First-principles data

| Compound | Space group | Case | Functional | Remark | Calculated band gap [eV] | expt. |
|---|---|---|---|---|---|---|
| tin sesquioxide (Sn2O3) | C2/m, No. 12 | +1% biaxial strain in the (001) plane | GW (G₀W₀@PBEsol) | - | 2.29 | - |
| In2Rh2Sn | P-3m1, No. 164 | +3% biaxial strain in the (0001) plane, other dimensions held | HSE06 | - | 0.00 | - |
| BiO2PPd2Y2 | P4mm, No. 99 | - | PBEsol | - | 0.00 | - |
| B2FeInO6 | R-3, No. 148 | +1% uniaxial strain along [11-20] | PBEsol | not the ground state | 0.71 | - |
| AgAlSTe | I212121, No. 24 | - | GW (G₀W₀@PBEsol) | - | 1.84 | - |
| A15 trivanadium silicide | - | -2% uniaxial strain along [110] | MS-PBEl | - | 0.00 | unstrained V3Si (Pm-3n): band gap 0 eV (a metal, no gap) |
| CuGaSe4Sn | I-4, No. 82 | on the lattice of CuAlSnSe4 | DD-RSH-CAM | - | 1.66 | unstrained CuGaSe4Sn (tetragonal): band gap 1.42 eV |
| Cs2RuZnC6N6 | Fm-3m | - | revPBE0 | - | 6.70 | - |
| MgScSn2 | P4/mmm, No. 123 | - | HISS | - | 0.00 | - |
| Al3Ga2Ta | P-4m2, No. 115 | - | HSE06 | - | 0.00 | - |
| ZrTi2O | Cmmm | - | BLYP | - | 0.00 | - |
| Ba4BrI4P | C2/m, No. 12 | -0.8% biaxial strain in the (100) plane | r2SCAN | - | 1.93 | - |
| Zr2S3Se | C2/m | - | HISS | - | 1.69 | - |
| In4GaP5 | I-4 | - | optB86b-vdW | - | 0.70 | Ga0.2In0.8P (alloy, F-43m): band gap 1.54 eV (single crystal, 300 K, direct, absorption) |
| N3WY | P21/m, No. 11 | - | LDA | - | 1.33 | - |
| scandium tantalate (ScTaO4) | C2/c, No. 15 | on the lattice of YTaO4 | HSE06 | - | 5.18 | - |
| Mo3Al5 | Fmm2 | - | HSE06 | - | 0.00 | - |
| ordered HfS1.5Se0.5 | Pm, No. 6 | -0.75% biaxial strain in the (100) plane | CAM-B3LYP | - | 4.05 | - |
| HPSr | R3m, No. 160 | - | WC | - | 0.63 | - |
| Mo2Ir | P-6m2 | - | PBEsol | - | 0.00 | - |
| Ni2Re | Cmcm, No. 63 | - | r²SCAN+SOC | - | 0.00 | - |
| ordered AgInSe0.5S1.5 | C2, No. 5 | +0.5% biaxial strain in the (001) plane | PBEsol | - | 0.16 | - |
| ordered Cd2Si0.5Ge0.5O4 | F-43m, No. 216 | on the lattice of Zn4SiGeO8 | DD-r²SCANH | - | 5.20 | - |
| ordered Sc0.5Al0.5N | R-3m, No. 166 | - | HSE06 | - | 1.86 | - |
| BaGa2Se2Te2 | Cccm, No. 66 | - | rev-vdW-DF2 | - | 1.02 | - |
| CGe3HfSi3 | Pmm2, No. 25 | - | PBEsol | - | 0.00 | - |
| Cl3K2Rb | P-3m1, No. 164 | - | evGW@r²SCAN | - | 8.93 | - |
| AsCsH | P-1, No. 2 | - | HSE06 | - | 1.23 | - |
| ordered In0.25Ga0.5Al0.25P | P-4m2, No. 115 | - | PBEsol | - | 1.33 | - |
| ordered Mg0.2Cd0.4Hg0.4Te | R3m, No. 160 | - | LDA | - | 0.00 | - |
| Rb2BaSn2Te4 | C2/m | - | HSE06 | - | 1.06 | - |
| GeO2 | I41/amd | - | evGW0@r²SCAN | - | 5.37 | GeO2 (rutile, P42/mnm): band gap 4.68 eV |